{"formula": "HfSiO4", "sg": "Cmmm", "experiment": "HfSiO4 (hafnon, I41/amd): density 6.97 g/cm³ (calculated from X-ray cell, synthetic)", "xc": "LDA", "density ρ [g cm⁻³]": 7.555, "mean NN distance [angstrom]": 1.836, "lattice constant a [angstrom]": 6.294, "b-axis lattice constant [angstrom]": 6.456, "c-axis length [angstrom]": 2.927}
{"formula": "Li4AgBr5", "sg": "I4/mmm", "case": "at 2 GPa", "xc": "B3LYP", "calculated E_gap [eV]": 3.38}
{"formula": "In3GaS4", "case": "sheet, -1% biaxial strain in its plane", "xc": "PBEsol", "reciprocal of the direction-averaged inverse hole effective mass [mₑ]": 2.541, "total energy per atom referenced to zero strain [meV per atom]": 2.191, "average in-plane stress σ_2D (+ tensile, − compressive) [N/m]": -0.915}
{"formula": "antiperovskite Sc3InN", "sg": "Pm-3m", "xc": "PBEsol", "mean density of states in a window of roughly ±0.2 eV centred on E_F [states/eV per atom]": 0.460}
{"formula": "FeB-type MnB", "case": "(001) in-plane biaxial strain of +3%", "xc": "PBEsol", "mean density of states in a window of roughly ±0.2 eV centred on E_F [states/eV per atom]": 0.539, "spin polarisation in the vicinity of the Fermi level [%]": 26.53, "largest atomic spin magnetic moment [μ_B]": 1.898, "mean biaxial stress (tension positive) [GPa]": 15.74}
{"formula": "defect chalcopyrite CdIn2Se4", "case": "(100) in-plane biaxial strain of +3.6%", "experiment": "unstrained CdIn2Se4 (β, I-4): a = 5.81, c = 11.62 Å, density 5.54 g/cm³", "xc": "PBE", "c-axis length [angstrom]": 12.20, "density ρ [g cm⁻³]": 5.019, "mean NN distance [angstrom]": 2.654, "shortest In–X distance (X in the first shell) [angstrom]": 2.646, "longest In bond length in the first coordination shell [angstrom]": 2.655, "(100) out-of-plane strain [%]": -4.131}
{"formula": "ε-LiV2O5", "xc": "r2SCAN+rVV10", "calculated E_gap [eV]": 0.36}
{"formula": "Ba3V2Ge4O14", "sg": "C2", "xc": "PBE+U", "volume per atom [Å³/atom]": 14.9}
{"formula": "In3Ga2Sb4As", "sg": "Imm2", "xc": "PBEsol", "density ρ [g cm⁻³]": 5.625, "mean NN distance [angstrom]": 2.682, "lattice constant a [angstrom]": 4.433, "b-axis lattice constant [angstrom]": 4.444, "c-axis length [angstrom]": 31.34, "mean Sb-site bond distance (CN = 4) [angstrom]": 2.745}
{"formula": "Ga2AlN3", "sg": "P3m1", "case": "(0001) in-plane biaxial strain of +1.5%", "xc": "SevenNet-l3i5+D3(BJ) (machine-learned potential)", "total energy per atom referenced to zero strain [meV per atom]": 6.411, "mean biaxial stress (tension positive) [GPa]": 5.985}
{"formula": "Mg2AuAg", "sg": "Fm-3m", "case": "(111) in-plane biaxial strain of +1.5%", "xc": "r2SCAN+rVV10", "mean density of states in a window of roughly ±0.2 eV centred on E_F [states/eV per atom]": 0.249, "mean carrier speed at the Fermi energy [10⁵ m/s]": 13.41}
{"formula": "MgCd4O5", "sg": "P63mc", "xc": "SevenNet-l3i5 (machine-learned potential)", "Hill shear modulus [GPa]": 22.04, "VRH Young's modulus [GPa]": 61.53, "elastic stiffness coefficient c11 [GPa]": 126.2, "elastic stiffness coefficient c12 [GPa]": 82.45, "elastic stiffness coefficient c13 [GPa]": 82.98, "elastic stiffness coefficient c33 [GPa]": 142.2}
{"formula": "VCu2Ge", "sg": "P4/mmm", "xc": "PBEsol", "volume per atom [Å³/atom]": 12.6}
{"formula": "dhcp Cu", "case": "uniaxially strained by +1% along [11-20]", "xc": "PBEsol", "lowest zone-centre optic mode frequency (negative when imaginary) [cm^-1]": 77.76}
{"formula": "FeCoNi", "sg": "I4mm", "case": "under an applied pressure of 8 GPa", "xc": "PBE", "volume per atom [Å³/atom]": 10.8}
{"formula": "BaCl2", "sg": "Pnma", "case": "(001) in-plane biaxial strain of -2.4%", "experiment": "unstrained BaCl2 (α, Pnma): refractive index 1.73 (at 589 nm)", "xc": "PBEsol", "lowest zone-centre optic mode frequency (negative when imaginary) [cm^-1]": 39.02, "average electronic part of the relative permittivity": 3.462, "long-wavelength refractive index n_∞ averaged over polarisation directions": 1.861}
{"formula": "AlBNAs", "sg": "P-6m2", "xc": "PBE+D3(BJ)", "ΔH_f [eV atom⁻¹]": -0.17}
{"formula": "In2NAs", "sg": "R3m", "xc": "LDA", "volume per atom [Å³/atom]": 21.1}
{"formula": "LaTi2BiO6", "sg": "R32", "case": "(0001) in-plane biaxial strain of -0.8%", "xc": "SCAN", "mean density of states in a window of roughly ±0.2 eV centred on E_F [states/eV per atom]": 0.446}
{"formula": "MoSSe", "sg": "P-3m1", "xc": "PET-MAD-S 1.6+D3(BJ) (machine-learned potential)", "ΔE relative to the P3m1 configuration [meV per atom]": 0.027}
{"formula": "TaCrN2", "sg": "P-3m1", "xc": "PBE", "volume per atom [Å³/atom]": 9.8}
{"formula": "TaNb3P4", "sg": "Pm", "xc": "PBE", "lattice constant a [angstrom]": 6.384, "b-axis lattice constant [angstrom]": 3.337, "c-axis length [angstrom]": 6.589, "density ρ [g cm⁻³]": 7.030, "mean NN distance [angstrom]": 2.452, "interaxial angle β in the conventional cell [°]": 100.9}
{"formula": "fluorite TiO2", "sg": "Fm-3m", "case": "at 7.5 GPa", "experiment": "TiO2 (P42/mnm) at ambient pressure: volume 10.39 Å³/atom (300 K, diffraction)", "xc": "CHGNet 0.3.0 (machine-learned potential)", "volume per atom [Å³/atom]": 9.2}
{"formula": "Heusler TbAu2In", "xc": "LDA (VWN)", "net magnetic moment μ [μ_B/atom]": 1.47}